At the vdW-DF-cx level, NbTiN2 (Pmm2, #25) (in the TiWN2 lattice) shows a density of states within about 0.2 eV of the Fermi energy of 0.576 states/eV per atom and an average band velocity magnitude at EF of 3.013 10⁵ m/s.
According to DFT-PBE, WC-type niobium nitride has a density of states within about 0.2 eV of the Fermi energy of 0.114 states/eV per atom, a G_VRH of 214.1 GPa, a polycrystalline Young's modulus (Hill) of 523.3 GPa, a total energy with respect to the I41md structure of -29.00 meV atom⁻¹, a Voigt-Reuss-Hill Poisson ratio ν_VRH of 0.222 and a polycrystalline longitudinal elastic wave velocity vl of 8.592 km s⁻¹. Experimentally, NbN (hexagonal epsilon-NbN, P63/mmc) has a shear modulus of 200.5 GPa (ceramic, 300 K, ultrasonic interferometry), a Poisson's ratio of 0.272 (ceramic, 300 K, ultrasonic interferometry) and a longitudinal speed of sound of 8.77 km/s (ceramic, 300 K, ultrasonic interferometry). Experimentally, NbN (hexagonal) has a Young's modulus of 480 GPa.